Simulation summary

Formula & Symmetry & Case & Theory & Remark & Result & experimental value \\
\hline
In$_2$PAs(11$\bar{2}$0) slab & R$\bar{3}$m & 5.9 Å thick film & PBE & - & D(E) averaged from about 0.2 eV below to about 0.2 eV above E$_F$ 0.764 states/eV per atom & - \\
orthorhombic NiGe(100) slab & Pnma & 10.8 Å thick film & r2SCAN & - & D(E) averaged from about 0.2 eV below to about 0.2 eV above E$_F$ 0.416 states/eV per atom & - \\
delta-TiN(001) slab & - & 10.6 Å thick film & PBEsol & - & D(E) averaged from about 0.2 eV below to about 0.2 eV above E$_F$ 0.428 states/eV per atom & - \\
FeO & P4$_2$/mmc & - & revPBE & not the ground state & D(E) averaged from about 0.2 eV below to about 0.2 eV above E$_F$ 0.927 states/eV per atom; spin polarisation of the electronic states near the Fermi level -68.72 %; largest local magnetic moment (spin contribution) 1.881 μ_B & FeO (Fm-3m): ordered moment 4.03 μB (for Fe, for the composition Fe₀.₉₉O, at 8 K, by neutron diffraction, on a powder) \\
MnZn & Pm-3m & (110) surface, 6.2 Å film & LDA & - & D(E) averaged from about 0.2 eV below to about 0.2 eV above E$_F$ 0.937 states/eV per atom; spin polarisation of the electronic states near the Fermi level -51.98 %; largest local magnetic moment (spin contribution) 3.162 μ_B & - \\
HfMoN2 & P-6m2 & - & PBEsol & - & D(E) averaged from about 0.2 eV below to about 0.2 eV above E$_F$ 0.445 states/eV per atom; ⟨v$_F$⟩ 4.519 10⁵ m/s & - \\
YNi2B2C & I4/mmm & (100) surface, 7.0 Å film & PBEsol & - & D(E) averaged from about 0.2 eV below to about 0.2 eV above E$_F$ 0.472 states/eV per atom & - \\
PdNb$_2$S$_6$ & C2/m & 2D form, 1L & LDA & - & D(E) averaged from about 0.2 eV below to about 0.2 eV above E$_F$ 0.166 states/eV per atom & - \\
Mo & Im-3m & (001) surface, 7.9 Å film & r2SCAN & - & D(E) averaged from about 0.2 eV below to about 0.2 eV above E$_F$ 1.366 states/eV per atom & - \\
CoPdAs(010) slab & Pnma & 5.5 Å thick film & PBE & - & D(E) averaged from about 0.2 eV below to about 0.2 eV above E$_F$ 0.767 states/eV per atom & - \\
NbMo$_2$(100) slab & Fmmm & 6.3 Å thick film & PBEsol & - & D(E) averaged from about 0.2 eV below to about 0.2 eV above E$_F$ 1.366 states/eV per atom & - \\
Ru$_5$Ni(100) slab & Pmn2$_1$ & 5.4 Å thick film & PBE & - & D(E) averaged from about 0.2 eV below to about 0.2 eV above E$_F$ 1.618 states/eV per atom & - \\
HgCd(11$\bar{2}$0) slab & R$\bar{3}$m & 7.1 Å thick film & PBEsol & - & D(E) averaged from about 0.2 eV below to about 0.2 eV above E$_F$ 0.316 states/eV per atom & - \\
L12 LaSn3 & Pm-3m & (111) surface, 10.9 Å film & PBEsol & doubtful & D(E) averaged from about 0.2 eV below to about 0.2 eV above E$_F$ 0.724 states/eV per atom & - \\
InBi(001) slab & P4/nmm & 20.1 Å thick film & LDA & doubtful & D(E) averaged from about 0.2 eV below to about 0.2 eV above E$_F$ 0.295 states/eV per atom & - \\
inverse Heusler Mn$_2$RuSi(110) slab & - & 4.1 Å thick film & LDA & - & D(E) averaged from about 0.2 eV below to about 0.2 eV above E$_F$ 0.923 states/eV per atom; spin polarisation of the electronic states near the Fermi level -18.09 %; largest local magnetic moment (spin contribution) 4.036 μ_B & - \\
Nb3Mo4 & C2/m & (001) surface, 21.3 Å film & PBE+rVV10L & - & D(E) averaged from about 0.2 eV below to about 0.2 eV above E$_F$ 0.732 states/eV per atom & - \\
In$_3$Te$_4$ & R$\bar{3}$m & - & LDA (VWN) & - & D(E) averaged from about 0.2 eV below to about 0.2 eV above E$_F$ 0.249 states/eV per atom & - \\
AuCuSnBi(11$\bar{2}$0) slab & P3m1 & 8.7 Å thick film & LDA & - & D(E) averaged from about 0.2 eV below to about 0.2 eV above E$_F$ 0.420 states/eV per atom & - \\
MgZr(11$\bar{2}$0) slab & R$\bar{3}$m & 9.1 Å thick film & PBEsol & - & D(E) averaged from about 0.2 eV below to about 0.2 eV above E$_F$ 0.890 states/eV per atom & - \\
FeCoNi & P2/m & - & PBE & - & D(E) averaged from about 0.2 eV below to about 0.2 eV above E$_F$ 0.841 states/eV per atom; spin polarisation of the electronic states near the Fermi level -63.75 %; largest local magnetic moment (spin contribution) 2.726 μ_B & - \\
ZrGeSb & P4/nmm & - & optB86b-vdW & - & D(E) averaged from about 0.2 eV below to about 0.2 eV above E$_F$ 0.344 states/eV per atom & - \\
Mo4GaSe8 & F-43m & (001) surface, 10.1 Å film & PBEsol & - & D(E) averaged from about 0.2 eV below to about 0.2 eV above E$_F$ 0.387 states/eV per atom; spin polarisation of the electronic states near the Fermi level -6.21 %; largest local magnetic moment (spin contribution) 0.117 μ_B & - \\
GaSn & - & (100)-oriented slab, approx. thickness 11 Å, Pb instead of the outermost Sn & PW91 & - & D(E) averaged from about 0.2 eV below to about 0.2 eV above E$_F$ 0.556 states/eV per atom & - \\
PaSO(110) slab & F$\bar{4}$3m & 4.2 Å thick film & PBEsol & - & D(E) averaged from about 0.2 eV below to about 0.2 eV above E$_F$ 1.939 states/eV per atom & - \\
CoPd(11$\bar{2}$0) slab & R$\bar{3}$m & 5.4 Å thick film & PBE & - & D(E) averaged from about 0.2 eV below to about 0.2 eV above E$_F$ 1.286 states/eV per atom; spin polarisation of the electronic states near the Fermi level -78.14 %; largest local magnetic moment (spin contribution) 2.031 μ_B & - \\
Ta$_2$Si(101) slab & I4/mcm & 7.8 Å thick film & PBEsol & - & D(E) averaged from about 0.2 eV below to about 0.2 eV above E$_F$ 0.806 states/eV per atom & - \\
VMoAs$_2$(10$\bar{1}$0) slab & P$\bar{3}$m1 & 5.7 Å thick film & PBE & - & D(E) averaged from about 0.2 eV below to about 0.2 eV above E$_F$ 0.890 states/eV per atom & - \\
hexagonal TaSi$_2$(0001) slab & - & 11.0 Å thick film & PBE & - & D(E) averaged from about 0.2 eV below to about 0.2 eV above E$_F$ 0.739 states/eV per atom & - \\
BeNi(110) slab & Pm$\bar{3}$m & 7.3 Å thick film & r2SCAN+rVV10 & - & D(E) averaged from about 0.2 eV below to about 0.2 eV above E$_F$ 0.452 states/eV per atom & - \\
Ag$_2$PdSn & Pmn2$_1$ & - & PBEsol & - & D(E) averaged from about 0.2 eV below to about 0.2 eV above E$_F$ 0.363 states/eV per atom & - \\
Ru$_2$ZnSi & P4/mmm & - & PBE & - & D(E) averaged from about 0.2 eV below to about 0.2 eV above E$_F$ 0.881 states/eV per atom; ⟨v$_F$⟩ 3.896 10⁵ m/s & - \\